According to MACE-MPA-0+D3(BJ) (machine-learned potential), Cs2Sn2Cl3Br3 in P-4m2 has an atomic volume of 37 A^3/atom.
According to LDA, AlSc3Y2N6 in C2/m has an atomic volume of 12 A^3/atom.
At the r2SCAN level, Fe6GaBi in P-6m2 (spins ferromagnetic) shows an atomic volume of 14 A^3/atom.
At the PBEsol level, AlGa2In2P5 in Cm shows an atomic volume of 22 A^3/atom.
At the PET-OMat-S (machine-learned potential) level, cuprite (copper(I) oxide) (ε_[111] = +1%, uniaxial) shows an atomic volume of 13 A^3/atom. In the lab, unstrained Cu2O (Pn-3m) shows a volume of 12.96 Å³/atom (diffraction).
At the PBEsol level, Cu2Mg2SiGeO8 in Imm2 shows an atomic volume of 10 A^3/atom.
According to PBE, MnFe4Ni11 in Cm (+2.4% biaxial strain in the (010) plane) has an atomic volume of 11 A^3/atom.
At the r2SCAN level, ordered Hf0.5Zr0.5O2 in P-4m2 shows an atomic volume of 11 A^3/atom.
According to RPBE, WVTiGe6 in P2 (ε_[010] = +2.4%, uniaxial) has an atomic volume of 16 A^3/atom.
At the PBE+D3(BJ) level, Nb3WS8 in P-6m2 ((0001) biaxial strain, ε = +1%) shows an atomic volume of 19 A^3/atom.
At the SevenNet-0 (machine-learned potential) level, WTaC2 in Imm2 shows an atomic volume of 11 A^3/atom.
According to PBEsol, AlCrTiC in P3m1 has an atomic volume of 12 A^3/atom.
According to PBEsol, VTi2ZrSi4 in Pmmm (at a pressure of 10 GPa) has an atomic volume of 14 A^3/atom.
At the SevenNet-0+D3(BJ) (machine-learned potential) level, Al2ScLaO6 in R32 shows an atomic volume of 10 A^3/atom.
At the PET-OMat-S (machine-learned potential) level, MnCo2 in I4/mcm shows an atomic volume of 11 A^3/atom.
According to LDA, ordered Si0.5Ge0.25Sn0.25 in P3m1 (ε_[0001] = +1.5%, uniaxial) has an atomic volume of 24 A^3/atom.